DFT results

trigonal Cu2AuI3 [#156], -1.2% axial strain in the [11-20] direction by PBE+D4 => conduction-band effective mass 0.10 m₀
trigonal Mo2SSe2Te [#156], +0.75% equibiaxial strain in (0001) by PBE+D3(BJ) => strain along the (0001) plane normal -0.257 %
Sn2SSe3 [P3m1] by LDA => E_form -0.39 eV/atom
orthorhombic WAlN2 [#44], in the VWN2 lattice by PBEsol => density of states N(E) averaged over approximately EF ± 0.2 eV 0.340 states/eV per atom, mean magnitude of the group velocity on the Fermi surface 3.631 10⁵ m/s
NaCl-type SrO by r2SCAN => νH 0.236, polycrystalline longitudinal sound velocity 5.902 km/s, speed of sound (shear waves, polycrystal) 3.469 km/s, Debye temperature ΘD from the average sound velocity 442.9 K [lab value: Poisson's ratio 0.212 (300 K, Hill average of single-crystal elastic constants), longitudinal speed of sound 5.771 km/s (rock salt, single crystal, 298 K, Hill average from single-crystal constants, ultrasonic pulse), transverse speed of sound 3.43 km/s (rock salt, polycrystal), Debye temperature 446 K (rock salt, calorimetric, from very high temperature heat capacity)]
cubic CdRbF3 [#221] by LDA (remark: doubtful) => density 5.237 g/cm^3, average distance from each atom to its closest neighbor 2.341 Å, a-axis lattice constant 4.324 Å, average nearest-neighbor distance at the 6-coordinate Cd site 2.162 Å [lab value: density 4.971 g/cm³ (perovskite (cubic), 298 K, X-ray), a = 4.399 Å (cubic perovskite)]
Ge3SiO8 [R-3], +2.4% biaxial strain in the (0001) plane by rigid-ion Morse (force field) => cell volume per atom 8.9 Å3/atom
B2 RhAl by PBE => νH 0.299, polycrystalline longitudinal sound velocity 6.310 km/s, speed of sound (shear waves, polycrystal) 3.382 km/s, Debye temperature ΘD from the average sound velocity 472.0 K
orthorhombic Al3In3P5As [#25] by GFN1-xTB (tight binding) (remark: without LO-TO splitting) => highest optical phonon frequency at Γ 398 1/cm
L12 Co3Ta, -3% equibiaxial strain in (111) by PBEsol (remark: doubtful) => ΔE vs. the undeformed cell 42.70 meV per atom
tetragonal SnAuNi2 [#131] by r2SCAN => cell volume per atom 14.5 Å3/atom
orthorhombic PbFeLa3O8 [#63] by PBE+U => cell volume per atom 15.7 Å3/atom
orthorhombic Ti2BiKO6 [#25] by PBEsol => density 5.772 g/cm^3, average distance from each atom to its closest neighbor 1.993 Å, a-axis lattice constant 3.814 Å, lattice parameter b 7.708 Å, lattice constant c 4.304 Å, average nearest-neighbor distance at the 8-coordinate Bi site 2.505 Å [lab value: K0.5Bi0.5TiO3 (alloy, tetragonal, P4mm): density 5.77 g/cm³ (ceramic, 298 K, X-ray density, powder XRD Rietveld)]
orthorhombic FeRbF4 [#59] by PBE+U => maximum local spin moment 4.400 Bohr magnetons
Ga2AlAs3 [P3m1] by PET-MAD-S 1.6+D3(BJ) (machine-learned potential) => GH 40.52 GPa, Young's modulus (Voigt–Reuss–Hill average) 101.4 GPa, νH 0.251, empirical Vickers hardness estimate 6.119 GPa, polycrystalline longitudinal sound velocity 5.033 km/s, speed of sound (shear waves, polycrystal) 2.901 km/s
ice VIII (H2O) [#141] by LDA => theoretical minimum direct band gap 7.635 eV [lab value: H2O (ice, P63/mmc): optical gap 7.4 eV (ultraviolet absorption edge)]
monoclinic FeAsS [#14], -2.25% (001) biaxial strain, out-of-plane dimension fixed by r2SCAN => conduction-band effective mass 2.09 m₀
TaW2Mo3C6 [P3m1], +1.5% biaxial strain in the (0001) plane by revPBE => density of states N(E) averaged over approximately EF ± 0.4 eV 0.300 states/eV per atom
cubic GeSe, -1.5% equibiaxial strain in (001) by AM05 => ΔE vs. the undeformed cell 6.166 meV per atom, average in-plane normal stress (+ tensile, − compressive) -3.114 GPa
monoclinic ZnMgO2 [#8], -1% equibiaxial strain in (100) by rigid-ion Morse (force field) => ΔE vs. the undeformed cell 1.278 meV per atom, average in-plane normal stress (+ tensile, − compressive) -1.705 GPa
tetragonal FeCaF4 [#140], -1.2% equibiaxial strain in (001) by PBEsol => a-axis lattice constant 5.271 Å, lattice constant c 10.70 Å, density 3.839 g/cm^3, average distance from each atom to its closest neighbor 2.052 Å, minimum distance from Fe to its nearest neighbors 1.999 Å, maximum distance from Fe to its first-shell neighbors 1.999 Å
trigonal ZrMgCSe [#156] by PET-OMAD-S+D3(BJ) (machine-learned potential) => E_form -0.05 eV/atom
monoclinic ZrHfO4 [#7] by optB88-vdW (remark: doubtful) => harmonic average of the effective mass of holes over crystal directions 2.350 m₀
monoclinic GaSc3Y2N6 [#12] by r2SCAN (remark: without LO-TO splitting) => highest optical phonon frequency at Γ 626 1/cm
tetragonal Co [#139] by PBEsol => density of states N(E) averaged over approximately EF ± 0.2 eV 1.354 states/eV per atom, mean magnitude of the group velocity on the Fermi surface 3.354 10⁵ m/s, electron spin polarization in an energy window around EF -78.63 %, maximum local spin moment 1.800 Bohr magnetons [lab value: Co (P63/mmc): ordered moment 1.71 μB (powder, for Co)]
monoclinic RuTiW2O8 [#6] by PBE => density of states N(E) averaged over approximately EF ± 0.4 eV 0.417 states/eV per atom
B1 YN by PBE => GH 120.9 GPa, Young's modulus (Voigt–Reuss–Hill average) 289.5 GPa, elastic stiffness constant C11 314.5 GPa, elastic stiffness constant C12 81.61 GPa, elastic stiffness constant C44 124.0 GPa
monoclinic CrNaO2 [#12], -1.5% axial strain in the [001] direction by MACE-MPA-0 (machine-learned potential) => cell volume per atom 10.8 Å3/atom
trigonal AlGa2Sb3 [#156], +2% (10-10) biaxial strain, out-of-plane dimension fixed by r2SCAN => ΔE vs. the undeformed cell 9.285 meV per atom, average in-plane normal stress (+ tensile, − compressive) 2.446 GPa
monoclinic AlGaO3 [#8] by PBE+D3(BJ) => harmonic average of the effective mass of holes over crystal directions 4.059 m₀
cubic TiBaO3, +1.5% (110) biaxial strain, out-of-plane dimension fixed by PBE => theoretical minimum direct band gap 1.775 eV [lab value: unstrained TiBaO3 (Pm-3m): band gap 3.41 eV (thermal gap from high-temperature equilibrium conductivity (above 600 C), conductivity minimum vs PO2)]
wurtzite LiBr, -4.5% axial strain in the [1-100] direction by PBEsol => mean ε_trans 1.715 %